DFT results

| compound | symmetry | system | method | remark | result | experiment |
|---|---|---|---|---|---|---|
| β-sodium thioantimonate | - | - | PBEsol | doubtful | VRH Poisson's ratio 0.381; S-wave velocity of the polycrystalline material 1.478 km/s | - |
| NbVNa2O6 | #225 | - | PBEsol | - | VRH Poisson's ratio 0.287; isotropic aggregate V_P 8.755 km/s; S-wave velocity of the polycrystalline material 4.787 km/s; θ_D from elastic constants 710.0 K | - |
| fluorite-type tin dioxide | #225 | - | r2SCAN | - | VRH Poisson's ratio 0.363 | SnO2 (P42/mnm): Poisson's ratio = 0.29 (single crystal, Voigt-Reuss-Hill average of ultrasonic elastic constants) |
| Al6Mg4O12S | #217 | - | PBE | - | VRH Poisson's ratio 0.316; isotropic aggregate V_P 7.914 km/s; S-wave velocity of the polycrystalline material 4.103 km/s; θ_D from elastic constants 568.3 K | - |
| cubic NbCaO3 | - | - | LDA | - | VRH Poisson's ratio 0.348; isotropic aggregate V_P 7.863 km/s; S-wave velocity of the polycrystalline material 3.799 km/s; θ_D from elastic constants 549.5 K | - |
| zinc-blende AlP | F-43m | - | PBEsol | - | VRH Poisson's ratio 0.274; empirically estimated Vickers hardness 6.952 GPa; isotropic aggregate V_P 7.932 km/s; S-wave velocity of the polycrystalline material 4.423 km/s; θ_D from elastic constants 536.2 K | microindentation hardness = 5.5 GPa, Debye temperature = 687 K (300 K) |
| cubic cadmium selenide | #216 | - | LDA | - | VRH Poisson's ratio 0.366; isotropic aggregate V_P 3.678 km/s; S-wave velocity of the polycrystalline material 1.690 km/s; θ_D from elastic constants 187.8 K | CdSe (P63mc): Poisson's ratio = 0.37, longitudinal speed of sound = 3.86 km/s (single crystal, 300 K, piezoelectrically active mode), transverse speed of sound = 1.622 km/s (polycrystal, 295 K, ultrasonic pulse-echo), Debye temperature = 180 K |
| Na3AsS4 | P-43m | - | PBEsol | - | VRH Poisson's ratio 0.344 | - |
| Ag2Mg | #227 | - | vdW-DF | - | VRH Poisson's ratio 0.344; isotropic aggregate V_P 3.756 km/s; S-wave velocity of the polycrystalline material 1.833 km/s; θ_D from elastic constants 222.4 K | - |
| silver | - | - | r2SCAN | - | VRH Poisson's ratio 0.370; isotropic aggregate V_P 3.734 km/s; S-wave velocity of the polycrystalline material 1.696 km/s; θ_D from elastic constants 220.1 K | Poisson's ratio = 0.38 (298 K), longitudinal speed of sound = 3600 m/s, or 3.6 km/s (typical value), transverse speed of sound = 1590 m/s (from measured elastic properties), Debye temperature = 214 K (from elastic constants) |
| B1 scandium nitride | - | cell parameters taken from HfN | rev-vdW-DF2 | - | VRH Poisson's ratio 0.183; isotropic aggregate V_P 9.773 km/s; S-wave velocity of the polycrystalline material 6.088 km/s; θ_D from elastic constants 884.6 K | unstrained ScN (Fm-3m): Debye temperature = 721 K |
| full-Heusler TaFe2Al | Fm-3m | - | PBE | - | VRH Poisson's ratio 0.239; isotropic aggregate V_P 6.315 km/s; S-wave velocity of the polycrystalline material 3.696 km/s; θ_D from elastic constants 519.3 K | - |
| Ba | Im-3m | - | PBEsol+D3(BJ) | - | VRH Poisson's ratio 0.204 | Poisson's ratio = 0.28 (bcc) |
| HfRbCsI6 | #216 | - | PBE | - | VRH Poisson's ratio 0.282; isotropic aggregate V_P 1.755 km/s; S-wave velocity of the polycrystalline material 0.967 km/s; θ_D from elastic constants 88.67 K | - |
| aluminum antimonide | - | - | PBEsol | - | VRH Poisson's ratio 0.270; empirically estimated Vickers hardness 4.459 GPa; isotropic aggregate V_P 4.738 km/s; S-wave velocity of the polycrystalline material 2.661 km/s; θ_D from elastic constants 284.9 K | Poisson's ratio = 0.268 (isotropic average of measured elastic constants), Knoop hardness = 4 GPa, longitudinal speed of sound = 4.85 km/s (298 K), transverse speed of sound = 2.84 km/s, Debye temperature = 295.4 K (zincblende, from elastic constants, referred to 0 K) |
| perovskite-type Sc3BIn | - | - | PBEsol | - | VRH Poisson's ratio 0.219; isotropic aggregate V_P 6.038 km/s; S-wave velocity of the polycrystalline material 3.620 km/s; θ_D from elastic constants 439.6 K | - |